Calculations on Ta$_2$MnFe$_3$ (space group P6$_3$/mmc) with r2SCAN yield a maximum local moment m$_{max}$ of 2.60 Bohr magnetons, a magnetisation μ$_{0M}$ of 0.30 T, a modulus of the electron spin polarization P(E$_F$) of 1 % and an energy change from FM to the most stable non-FM ordering of -25 meV per magnetic atom.

Calculations on Mn$_2$ZrF$_8$·6H$_2$O (space group C2/c) with r2SCAN+U+rVV10 yield a maximum local moment m$_{max}$ of 4.25 Bohr magnetons, a magnetisation μ$_{0M}$ of 0.00 T and an energy change from FM to the most stable non-FM ordering of -2 meV per magnetic atom.

With r2SCAN, we obtain for CrTiSe$_4$ (space group P2/m) a maximum local moment m$_{max}$ of 2.65 Bohr magnetons, a magnetisation μ$_{0M}$ of 0.21 T, a modulus of the electron spin polarization P(E$_F$) of 51 % and an energy change from FM to the most stable non-FM ordering of 8 meV per magnetic atom.

Calculations on L10 iron palladium with r2SCAN yield a maximum local moment m$_{max}$ of 3.26 Bohr magnetons, a magnetisation μ$_{0M}$ of 1.49 T, a modulus of the electron spin polarization P(E$_F$) of 59 % and an energy change from FM to the most stable non-FM ordering of 88 meV per magnetic atom. In experiments on it, the ordered moment is 3.01 μB (for Fe, extrapolated from room temperature to 0 K, by neutron diffraction). In experiments on FePd (L1_0, P4/mmm), the saturation magnetisation is 1.37 T (298 K).

Calculations on ScHf4NbSi4 (space group P4/m) with r2SCAN yield a maximum local moment m$_{max}$ of 0.15 Bohr magnetons, a magnetisation μ$_{0M}$ of 0.05 T and a modulus of the electron spin polarization P(E$_F$) of 6 %.

With r2SCAN+U, we obtain for Nb$_2$MoO$_6$ (space group P2/c) (remark: the magnetic order is undecided) a maximum local moment m$_{max}$ of 1.80 Bohr magnetons, a magnetisation μ$_{0M}$ of 0.00 T and an energy change from FM to the most stable non-FM ordering of -1 meV per magnetic atom.

Calculations on Fe$_5$Sb$_4$ (space group Imm2) with r2SCAN yield a maximum local moment m$_{max}$ of 2.79 Bohr magnetons, a magnetisation μ$_{0M}$ of 0.89 T, a modulus of the electron spin polarization P(E$_F$) of 27 % and an energy change from FM to the most stable non-FM ordering of 27 meV per magnetic atom.

Calculations on La3Mn4Sn4 (space group Immm) with r2SCAN yield a maximum local moment m$_{max}$ of 4.05 Bohr magnetons, a magnetisation μ$_{0M}$ of 0.00 T, a modulus of the electron spin polarization P(E$_F$) of 0.00 % and an energy change from FM to the most stable non-FM ordering of -109 meV per magnetic atom.